formula, symmetry, system, theory, remark, result, experiment
Al4VNbSc2Sb4, "C222, no. 21", -0.8% biaxial strain in the (010) plane, MACE-MPA-0 (machine-learned potential), -, strain energy per atom 1.396 meV atom⁻¹; half-trace of the in-plane stress tensor (compression negative) -1.447 GPa, -
AgLaOS, "P3m1, no. 156", +0.8% biaxial strain in the (0001) plane, HSE06@PBE, -, calculated band gap E_g 1.37 eV, -
SnTiSe4, I-4, -, PBE, -, average electron effective mass 0.65 m0, -
Ta2Se, P4/nmm, -, PBE+D3(BJ), -, mean atomic volume 18.2 Å³ per atom, volume = 18.67 Å³/atom (diffraction)
Ba2CaTi3O9, P4/mmm, -, vdW-DF-C09, doubtful: it includes the strain energy of another functional's geometry, formation energy per atom -3.53 eV per atom, -
ZrHfGe2O8, "P422, no. 89", -, PBEsol, doubtful, hole effective mass (harmonic mean over directions) 3.089 m0, -
AlGaInAs3, "Imm2, no. 44", -1.5% biaxial strain in the (100) plane, TPSS, -, calculated band gap E_g 0.48 eV, -
SbVSe4, "P-6m2, no. 187", spins ferromagnetic, PBE+D3(BJ), -, unit-cell parameter a 3.468 angstrom; c 12.82 angstrom; mass density 6.074 g cm⁻³; average nearest-neighbor distance ⟨d_NN⟩ 2.652 angstrom, -
Ni6PtIrSi8, "Pm, no. 6", -, PET-OMat-S (machine-learned potential), -, formation energy per atom -0.53 eV per atom, -
Ge2SiC, "Pmm2, no. 25", -1% uniaxial strain along [010], PET-MAD-S 1.6 (machine-learned potential), doubtful: it relaxed to a cell whose proportions differ from the given one's by over 8%; without LO-TO splitting, top zone-centre optical mode 646 cm^-1, -
GeWS2Te2, "P3m1, no. 156", on the lattice of SnWS2Te2, rev-vdW-DF2, -, calculated band gap E_g 0.00 eV, -
TiZr2HfO8, "Pmm2, no. 25", -, MACE-MPA-0 (machine-learned potential), -, formation energy per atom -3.41 eV per atom, -
ordered Ge0.5Si0.5O2, "I-4, no. 82", -1% uniaxial strain along [001], PBEsol, -, calculated band gap E_g 4.76 eV, -
TiSiC2, "R3m, no. 160", -1.6% uniaxial strain along [0001], PBE, -, mean atomic volume 11.7 Å³ per atom, -
TiO2, "P3221, no. 154", -, r²SCAN, -, average electron effective mass 1.21 m0, "TiO2 (anatase, I41/amd): electron mass = 1 m_e (approximate)"
ordered CdS0.5Te0.5, "P3m1, no. 156", -, PBEsol, -, softest optical mode frequency at q = 0 (negative if unstable) 26.11 cm^-1, -
SnZrSi2O8, "Immm, no. 71", -, rigid-ion Morse (force field), -, softest optical mode frequency at q = 0 (negative if unstable) -252.1 cm^-1, -
Zr2WHfSi4, Pm, -, PBEsol, -, electronic density of states near the Fermi level (within about 0.2 eV) 0.489 states/eV per atom, -
ordered AlP0.5Sb0.5, "R3m, no. 160", at 8 GPa, PET-OMat-S (machine-learned potential), -, mean atomic volume 22.7 Å³ per atom, -
Ga2Co6Mn3Si, "I4/mmm, no. 139", +0.5% biaxial strain in the (001) plane, MACE-MPA-0 (machine-learned potential), -, mean atomic volume 11.6 Å³ per atom, -
Bi2LiCsO6, "R3, no. 146", -, revPBE+D3(BJ), -, calculated band gap E_g 0.00 eV, -
Al10CrTa, "P312, no. 149", -, LDA, doubtful, electronic density of states near the Fermi level (within about 0.4 eV) 0.346 states/eV per atom, -
NbSiC2, P3m1, -, SevenNet-0 (machine-learned potential), -, mean atomic volume 12.3 Å³ per atom, -
L12 NbRu3, Pm-3m, -, rVV10, -, softest optical mode frequency at q = 0 (negative if unstable) 136.9 cm^-1, -